DFT results

We ran PBEsol on monoclinic Cr1 Rh5 V2 (Cm) and found that its mean atomic volume is 13.0 Å3/atom.

When triclinic C6H5BrN2 (P-1) is calculated with PET-MAD-S 1.6+D3(BJ) (machine-learned potential), the mean atomic volume is 12.4 Å3/atom.

When Ca3Hg2AsP3 (Cm) is calculated with HSE06, the mean atomic volume is 22.8 Å3/atom.

We ran PBEsol on Cu2SiTe4 (I-42m) and found that its mean atomic volume is 26.3 Å3/atom.

When hexagonal Al1 As3 B2 (P63mc) is calculated with r2SCAN, the mean atomic volume is 16.6 Å3/atom.

We ran PET-OMat-S (machine-learned potential) on tetragonal Ta6 W1 (I4/mmm) and found that its mean atomic volume is 17.9 Å3/atom.

We ran PBEsol on monoclinic Cu4 Ge2 S1 Se4 Te1 (Cm) and found that its mean atomic volume is 21.5 Å3/atom.

When orthorhombic Ge4 Ni1 Pt4 Ru1 (Amm2) is calculated with HSE06, the mean atomic volume is 15.2 Å3/atom.

When PdIn (Pm-3m) is calculated with rev-vdW-DF2, the mean atomic volume is 17.9 Å3/atom.

We ran r2SCAN on monoclinic Co1 Ni2 Se4 (C2/m) ((010)-plane biaxial strain: +1%) and found that its mean atomic volume is 16.5 Å3/atom.

When hexagonal Pu1 Sb1 (P63/mmc) is calculated with LDA, the mean atomic volume is 28.8 Å3/atom. In the lab, Pu1 Sb1 (Fm-3m) shows a volume of 30.39 Å³/atom (diffraction).

We ran PBEsol on tetragonal Cr1 Ta2 Zn1 (P4/mmm) and found that its mean atomic volume is 15.0 Å3/atom.

We ran PBEsol on monoclinic As1 Ge2 Mg2 P3 (Pm) (uniaxially strained by -2% along [001]) and found that its mean atomic volume is 22.6 Å3/atom.

We ran PBEsol on NaCuHgSnTe4 (I-4) and found that its mean atomic volume is 33.1 Å3/atom.

When monoclinic Bi2 Cl8 Mg3 S2 (C2/m) is calculated with r²SCAN+D4, the mean atomic volume is 24.4 Å3/atom.

We ran r2SCAN on trigonal Cd2 Mg1 S6 Zn3 (P3m1) ((11-20)-plane biaxial strain: +1%) and found that its mean atomic volume is 22.2 Å3/atom.

We ran PBEsol on monoclinic Bi1 O4 Ta1 (P2/c) and found that its mean atomic volume is 13.2 Å3/atom. Experiment gives Bi1 O4 Ta1 (Pnna) a volume of 13.72 Å³/atom (diffraction).

We ran r2SCAN on orthorhombic Ba1 N3 Ru1 (Cmcm) and found that its mean atomic volume is 16.0 Å3/atom.

When cubic C1 Sn2 (Fm-3m) is calculated with HSE06, the mean atomic volume is 20.8 Å3/atom.

When tetragonal Co1 Ga3 Mn2 (P4/mmm) is calculated with PET-OMat-S (machine-learned potential), the mean atomic volume is 13.0 Å3/atom.

We ran r2SCAN on orthorhombic Fe2 Mg1 O3 (Immm) and found that its mean atomic volume is 9.5 Å3/atom.

When monoclinic Bi2 Cu1 F1 S3 (P21/m) is calculated with PET-OMat-S+D3(BJ) (machine-learned potential), the mean atomic volume is 19.5 Å3/atom.

When cubic Ca1 O6 Pb2 Ti1 (F-43m) is calculated with SevenNet-0 (machine-learned potential), the mean atomic volume is 13.7 Å3/atom.

When Cr2Rh5Pt (I4/mmm) is calculated with PET-OMat-S (machine-learned potential), the mean atomic volume is 13.8 Å3/atom.